Computed values

According to r2SCAN-L, tetragonal TiNbO4 (#119) (uniaxial [001] strain of +2%) has a cell volume per atom of 12.5 Å^3/atom.

At the r2SCAN+D3(BJ)-ATM level, orthorhombic Cu5Ga (#65) (-1% biaxial strain parallel to (001)) shows a cell volume per atom of 11.7 Å^3/atom.

According to DFT-r2SCAN, rhombohedral Al4BAs3P2 (#160) has a cell volume per atom of 20.2 Å^3/atom.

At the PET-MAD-S 1.6 (machine-learned potential) level, orthorhombic MoNi (#51) shows a cell volume per atom of 12.9 Å^3/atom.

Experiment gives YAlO3 (P63/mmc) a volume of 12.34 Å³/atom (diffraction). According to DFT-PBEsol, rhombohedral yttrium orthoaluminate (#167) has a cell volume per atom of 10.0 Å^3/atom.

At the HISS level, tetragonal ordered AlAs0.5P0.5 (#115) shows a cell volume per atom of 21.4 Å^3/atom.

According to DFT (LDA), trigonal MgHg5S3Se3 (#156) has a cell volume per atom of 26.1 Å^3/atom.

According to DFT-HSE06, trigonal ordered Zn0.5Hg0.5Te (#156) has a cell volume per atom of 32.2 Å^3/atom.

Experimentally, MnCo2Sn (Fm-3m) has a volume of 13.57 Å³/atom (diffraction). According to MACE-MPA-0 (machine-learned potential), tetragonal MnCo2Sn (#123) has a cell volume per atom of 13.5 Å^3/atom.

According to DFT-r2SCAN, orthorhombic Au3Si (#65) has a cell volume per atom of 17.3 Å^3/atom.

At the MACE-MPA-0 (machine-learned potential) level, Mg4P2O (I4/mmm) shows a cell volume per atom of 15.6 Å^3/atom.

According to DFT-HSE06, zincblende Si0.5Ge0.5 (uniaxial [110] strain of +0.75%) has a cell volume per atom of 21.5 Å^3/atom.

According to PET-OMat-S (machine-learned potential), monoclinic Zr2CoSi2 (#12) (uniaxial [100] strain of -2%) has a cell volume per atom of 15.9 Å^3/atom.

At the PBE0+SOC level, tetragonal MgIn2SnAs4 (#121) (pressurized to 2 GPa) shows a cell volume per atom of 27.1 Å^3/atom.

At the DFT-PBEsol level, CdZnGeSe4 (I-4) (-1.2% uniaxial strain along [100]) shows a cell volume per atom of 24.7 Å^3/atom.

When unstrained LaInO3 (Pnma) is measured, the volume is 13.97 Å³/atom (295 K, diffraction). According to DFT-r2SCAN, perovskite lanthanum indate (uniaxial [100] strain of -1.5%) has a cell volume per atom of 14.0 Å^3/atom.

At the optPBE-vdW level, trigonal SrMgAu2Ga2 (#164) shows a cell volume per atom of 22.1 Å^3/atom.

At the LAK level, hexagonal K2AgAuTe2 (#187) shows a cell volume per atom of 33.1 Å^3/atom.

At the mBEEF level, orthorhombic Hf2TaSn (#40) shows a cell volume per atom of 19.8 Å^3/atom.

At the DFT-r2SCAN level, hexagonal Zr3CN2 (#189) shows a cell volume per atom of 12.7 Å^3/atom.

At the MS0 level, rhombohedral Mg5Ag (#155) shows a cell volume per atom of 20.6 Å^3/atom.

At the DFT-PBEsol level, tetragonal WAg (#129) shows a cell volume per atom of 16.4 Å^3/atom.

At the CHGNet 0.3.0 (machine-learned potential) level, AlCuN (P4/nmm) (at 12 GPa) shows a cell volume per atom of 9.4 Å^3/atom.

According to rigid-ion Morse (force field), Sr2GeO4 (Ama2) has a cell volume per atom of 16.2 Å^3/atom.